CsRbLi2Sn2S4 [Cm] by LDA (remark: doubtful: it includes the strain energy of another functional's geometry) -> E_f -1.0 eV atom⁻¹
montroydite (HgO) [Pnma, orthorhombic] by rVV10 (remark: doubtful) -> length of lattice vector a 6.767 Å, mean nearest-neighbour distance 2.077 Å, average distance from Hg to its 2 nearest neighbors 2.080 Å [expt.: a = 6.613, b = 5.521, c = 3.522 Å (diffraction, on the paper's own axes)]
Pb2Sb2O7 [C2/m] by SevenNet-0 (machine-learned potential) -> average volume per atom 19 Å3/atom [expt.: Pb2Sb2O7 (Fd-3m): volume = 12.78 Å³/atom (diffraction)]
tetragonal La2Zn2PSbO2 [P4mm, tetragonal], uniaxial strain ε = +1.5% along [100] by LDA -> theoretical band-gap energy 0.0 eV
tetragonal SrAuAl3 [I4mm, tetragonal] by PET-OMAD-S (machine-learned potential) -> average volume per atom 21 Å3/atom
Si3C [Imm2], -4.5% biaxial strain in the (001) plane, other dimensions held by LDA -> density of electronic states g(E) within roughly 0.2 eV on either side of the Fermi level 0.216 states/eV per atom, E_strained − E_unstrained 50.18 meV/atom, average in-plane stress (σ_xx + σ_yy)/2 (tensile > 0) -13.37 GPa
tetragonal SrCaZn2Cl8 [I-4, tetragonal] by r²SCAN -> average volume per atom 24 Å3/atom
Rb4SeTe [R-3m] by r²SCAN -> lowest q = 0 optical phonon frequency ν_opt (minus sign if imaginary) 34.65 cm^-1, direction-averaged optical dielectric constant 3.162, n_∞ (orientational average) 1.778, n_e − n_o 0.001
rhombohedral Co4P4Se3S [R3, rhombohedral] by PBEsol -> longitudinal sound velocity v_l (polycrystalline) 7.197 km s⁻¹, polycrystalline transverse sound velocity 4.414 km s⁻¹, elastic Debye temperature θ_D 606.0 K
tetragonal Mg4LaAg [P4/mmm, tetragonal], fixed Mg4ScAg cell by HSE06 -> theoretical band-gap energy 0.0 eV
tetragonal Mg3Y2Sc [P4/mmm, tetragonal] by PBEsol -> bulk modulus K 46 GPa
Si-III, 4 GPa by WC (remark: without LO-TO splitting) -> highest Γ-point phonon frequency 493 cm^-1 [expt.: Si (Fd-3m) at ambient pressure: highest zone-centre phonon = 520.9 cm⁻¹ (Raman)]
rhombohedral SrHfO3 [R-3, rhombohedral] by r²SCAN (remark: doubtful) -> κ_L along the c axis at 300 K 6.006 W/(m K) [expt.: SrHfO3 (orthorhombic perovskite, Pnma): thermal conductivity = 4.54 W/(m K) (ceramic, 298 K, 91% dense, laser flash)]
tetragonal SrSn2Bi [P4/mmm, tetragonal] by PBEsol -> lowest q = 0 optical phonon frequency ν_opt (minus sign if imaginary) 29.80 cm^-1
Pb4SSe2Te [P4mm] by PBEsol -> lowest q = 0 optical phonon frequency ν_opt (minus sign if imaginary) -41.02 cm^-1
Ti5Ni3 [P4/mmm] by PBEsol -> theoretical band-gap energy 0.0 eV
tetragonal Rh2PdZn3 [P4/mmm, tetragonal], +1% (100) biaxial strain, out-of-plane dimension fixed by r²SCAN -> mean nearest-neighbour distance 2.598 Å, shortest Pd–neighbor distance in the first coordination shell 2.652 Å, maximum first-shell Pd–neighbour separation r_max 2.652 Å
monoclinic Mg2CdHgZn2Te6 [P2, monoclinic], (001) in-plane biaxial strain of +1.2% by HSE06 -> maximum first-shell Mg–neighbour separation r_max 2.868 Å, ε_⊥ (normal to the (001) plane) -1.091 %
TiN, (111) in-plane biaxial strain of -1.2% by MEAM (force field) -> average volume per atom 9 Å3/atom [expt.: unstrained TiN (Fm-3m): volume = 9.51 Å³/atom (diffraction)]
monoclinic Ca6SeTe2S3 [C2, monoclinic] by PET-OMAD-S (machine-learned potential) -> G_Hill 32.42 GPa, modulus of elasticity (Hill average) 79.82 GPa, maximum zone-centre vibrational frequency of the computational cell 259.6 cm^-1, energy relative to the composition-weighted average of Ca6SeTe5 and Ca6SeS5 in their C2/m forms 42.53 meV/atom, VRH Poisson's ratio 0.231, longitudinal sound velocity v_l (polycrystalline) 5.067 km s⁻¹
Ti3NbSi2 [Cmmm] by SevenNet-l3i5 (machine-learned potential) -> bulk modulus K 137 GPa
VC [Cmcm], on the lattice of VB by HSE06 -> lowest q = 0 optical phonon frequency ν_opt (minus sign if imaginary) -86.34 cm^-1
tetragonal Ta4Ru3Al [P4/mmm, tetragonal] by SCAN+rVV10 -> average volume per atom 16 Å3/atom
hexagonal Zr2Se [P63/mmc, hexagonal], (11-20) in-plane biaxial strain of +0.5% by PET-MAD-S 1.6 (machine-learned potential) (remark: without LO-TO splitting) -> highest Γ-point phonon frequency 226 cm^-1